Measurements on bulk GeTe (distorted rock salt, R3m) find a band gap of 0.6 eV. Calculations on a (11$\bar{2}$0)-oriented surface of alpha-germanium telluride (4.2 Å film) with SCAN yield a calculated energy band gap of 0.36 eV.
With DFT (r2SCAN), we obtain for the (10-10) surface of MoP (P63/mmc) (14.0 Å film) a γ$_{surf}$ of 1.48 J m-2.
Experiment gives undoped HfO2 (amorphous) a band gap of 5.7 eV (electron energy loss spectroscopy). With PBE0, we obtain for a neutral Hf vacancy in HfO2 (Pca21) (24-atom cell) (remark: doubtful) a calculated widest band gap in the vicinity of the Fermi level of 3.459 eV, a calculated E$_{gap}$ (HOMO-LUMO) of 0.000 eV, a total spin moment m$_{s}$ of the cell of 2 Bohr magnetons and a highest spin moment of any atom of 0.691 Bohr magnetons.
Calculations on the (001) surface of rock-salt ZrN (Fm-3m) (13.7 Å film) with DFT (PBE) yield a D(E) averaged from about 0.2 eV below to about 0.2 eV above E$_{F}$ of 0.295 states/eV per atom.
With DFT (PBEsol), we obtain for NiRh$_{2}$Te$_{4}$ (No. 8) a D(E) averaged from about 0.4 eV below to about 0.4 eV above E$_{F}$ of 0.613 states/eV per atom and a mixing enthalpy with respect to C2/m Rh$_{3}$Te$_{4}$ and C2/m Ni$_{3}$Te$_{4}$ of 0.497 meV atom⁻¹.
In the lab, KNaTe (Pnma) shows a volume of 33.78 Å³/atom (diffraction). With PBE+D3, we obtain for KNaTe (No. 216) a V/N of 39.5 Å³ per atom.
With DFT (PBE), we obtain for Cd$_{2}$Hg$_{2}$MgZn$_{3}$Se$_{8}$ (No. 8) an average nearest-neighbor distance around Zn (CN = 4) of 2.506 Å and an average nearest-neighbor distance around Mg (CN = 4) of 2.594 Å.
Calculations on a sheet of InGaSe2 with DFT (PBEsol) yield a unit-cell edge length a of 3.865 Å and a separation of the outermost nuclei along the surface normal of 5.085 Å.